Task: estimate the r2SCAN+D3 result for Y3Al5O12 garnet.
Answer: sound velocity, longitudinal 8.66 km s⁻¹, transverse elastic wave velocity 5.00 km s⁻¹ and characteristic Debye temperature Θ 750 K
When it is measured, the longitudinal speed of sound is 8.6 km/s (garnet, single crystal), the transverse speed of sound is 4.94 km/s (garnet, 298 K, zero-pressure intercept of fit to high-pressure data, sideband fluorescence) and the Debye temperature is 747 K (garnet, from elastic constants).

Task: estimate the r2SCAN+rVV10 result for infinite-layer LaNiO2.
Answer: isotropic modulus of rigidity 76.5 GPa, isotropic Young's modulus 199 GPa, isotropic transverse contraction ratio 0.299, elastic stiffness constant C11 334 GPa, elastic stiffness constant C12 144 GPa and elastic stiffness constant C13 72.9 GPa

Q: What does r2SCAN0 give for Tl3TaS4 (I-43m) (cell and ions relaxed in r2SCAN+rVV10)?
A: The calculated band gap is 4.1 eV.
As measured, it has a band gap of 2.7 eV (optical absorption edge).

Q: What does DFT-PBE give for Zn3In2S6 (P3m1)?
A: The length of lattice vector a is 3.914 Å and the cell parameter along the c axis is 18.476 Å.
Experiment gives it a = 3.87, c = 18.9 Å (X-ray diffraction).

Task: estimate the revPBE result for hexagonal close-packed yttrium.
Answer: sound velocity, longitudinal 4.10 km s⁻¹, transverse elastic wave velocity 2.43 km s⁻¹ and characteristic Debye temperature Θ 247 K
Measurements on Y (P63/mmc) find a longitudinal speed of sound of 4280 m/s (α), a transverse speed of sound of 2420 m/s (α) and a Debye temperature of 214 K (hexagonal).

Q: What does B3LYP give for Ba (Im-3m)?
A: The isotropic modulus of rigidity is 5.05 GPa, the isotropic Young's modulus is 12.7 GPa, the isotropic transverse contraction ratio is 0.254, the elastic stiffness constant C11 is 11.0 GPa, the elastic stiffness constant C12 is 7.4 GPa and the elastic stiffness constant C13 is 7.4 GPa.
Experiment gives it a shear modulus of 4.9 GPa (bcc), a Young's modulus of 12.4 GPa (BCC, 298 K), a Poisson's ratio of 0.28 (bcc, polycrystal, derived from measured elastic moduli), a C11 of 12.6 GPa (single crystal) and a C12 of 8 GPa (single crystal).

Task: estimate the DFT-PBE result for enargite-type copper(I) tetrathiophosphate.
Answer: atomic volume 18 A^3/atom
In the lab, Cu3PS4 (Pmn21) shows a volume of 17.52 Å³/atom (diffraction).

Task: estimate the hybrid DFT (HSE06) result for iridium(IV) oxide (P4_2/mnm).
Answer: magnetic moment per atom 0.3 μB per atom

Task: estimate the r2SCAN+D3 result for alpha-manganous sulfate (remark: D3 may have made this false).
Answer: calculated band gap 3.7 eV

Q: What does HISS give for RbY(TeO3)2 (Pnma) (geometry optimized with r2SCAN)?
A: The calculated smallest valence-to-conduction band separation at the same k-point is 4.75 eV.

Task: estimate the HSEsol result for szomolnokite (FeSO4·H2O) (C2/c).
Answer: E_form -1.5 eV/atom
As measured, it has a formation enthalpy of -1243.7 kJ/mol for FeSO4(H2O) (298 K).

Q: What does DFT (LDA) give for orthorhombic chromium monoarsenide?
A: The length of lattice vector a is 5.562 Å, the b is 3.174 Å and the cell parameter along the c axis is 6.009 Å.
When it is measured, a = 5.652, b = 3.469, c = 6.208 Å (powder X-ray diffraction, on the paper's own axes).

Q: What does DFT-PBEsol give for full-Heusler Pd2HfIn?
A: The E_form is -0.7 eV/atom.

Q: What does vdW-DF3-opt2 give for α-copper indium selenide?
A: The length of lattice vector a is 5.821 Å and the cell parameter along the c axis is 11.721 Å.
Experiment gives it a = 5.78 Å (experimental value quoted from Parkes et al.).

Task: estimate the optB88-vdW result for K2Si4O9 (P63/m).
Answer: atomic volume 12 A^3/atom
As measured, K2Si4O9 (P63/m) has a volume of 12.00 Å³/atom (diffraction).

Task: estimate the HSE06 with spin-orbit coupling result for α-bismuth sesquioxide (geometry optimized with r2SCAN).
Answer: calculated band gap 3.1 eV
Measurements on it find a band gap of 2.79 eV (monoclinic alpha (JCPDS 71-2274), powder, UV-vis diffuse reflectance).

Task: estimate the BEEF-vdW result for α-nickel sulphide.
Answer: E_form -0.2 eV/atom
Experimentally, NiS (P63/mmc) has a formation enthalpy of -92.8 kJ/mol (NiAs type, 298 K).

Task: estimate the HSE06+D3 result for rhombohedral elemental sulfur (R-3).
Answer: characteristic Debye temperature Θ 239 K
Experimentally, S (Fddd) has a Debye temperature of 174 K (calorimetric, from T-cubed law below 20 K).

Q: What does r2SCANh give for HoPO4 (I41/amd)?
A: The highest Γ-point phonon frequency including LO-TO splitting is 1208 1/cm.

Task: estimate the rVV10 result for Na2WO4 (Fd-3m).
Answer: atomic volume 14 A^3/atom
When it is measured, the volume is 13.59 Å³/atom (298 K, diffraction).

Task: estimate the DFT (LDA) result for 1T-ZrS2 (P-3m1).
Answer: atomic volume 21 A^3/atom

Q: What does RPBE give for NaCl-type ytterbium(II) selenide?
A: The length of lattice vector a is 5.957 Å.
Measurements on it find a = 5.66 Å (diffraction).

Q: What does r2SCAN-L give for AuCd-type MoPt?
A: The length of lattice vector a is 4.501 Å, the b is 2.750 Å and the cell parameter along the c axis is 4.973 Å.
As measured, MoPt (Pmma) has a = 4.475, b = 2.729, c = 4.914 Å (on the paper's own axes).

Q: What does PBE0 give for altaite (lead monotelluride) (remark: negative for an imaginary frequency, though too near zero to be told from a real one)?
A: The long-wavelength transverse optical (TO) phonon frequency is -13.8 1/cm.
In experiments on it, the zone-centre TO phonon is 32 cm⁻¹.

Task: estimate the OFR2 result for orthorhombic iron disilicide.
Answer: E_form -0.4 eV/atom
Experiment gives it a formation enthalpy of -19.4 kcal/mol, or -0.28 eV/atom (β-lebeauite, 298 K).

Task: estimate the HISS result for Ag2Nb(S2)(P2S6) (Pnma) (geometry optimized with r2SCAN).
Answer: calculated band gap 3.1 eV

Task: estimate the DFT (r2SCAN) result for Li2In2GeSe6 (Cc).
Answer: atomization energy per atom 3.29 eV/atom

Q: What does PBE+D3 give for Y3Ga5O12 (Ia-3d)?
A: The incompressibility is 161 GPa.
Experiment gives it a bulk modulus of 175 GPa (garnet, single crystal, from measured elastic constants, Brillouin scattering).

Q: What does DFT (r2SCAN) give for T′-Nd2CuO4 (I4/mmm) (remark: 4f moments left out)?
A: The Cu spin moment is 0.48 Bohr magnetons.
Experiment gives it an ordered moment of 0.4 μB (single crystal, for Cu, 78 K, neutron diffraction).

Q: What does DFT-PBE give for rutile manganous fluoride (P4_2/mnm) (remark: the highest polar mode's)?
A: The long-wavelength transverse optical (TO) phonon frequency is 320 1/cm.

Task: estimate the rev-vdW-DF2 result for SrIn2As2 (P6_3/mmc).
Answer: length of lattice vector a 4.266 Å and cell parameter along the c axis 18.128 Å
Measurements on it find a = 4.215, c = 18.067 Å (hexagonal).

Task: estimate the BLYP result for α-Cs3Sb2Cl9 (P321).
Answer: length of lattice vector a 8.190 Å and cell parameter along the c axis 9.692 Å
Measurements on it find a = 7.633, c = 9.345 Å (diffraction).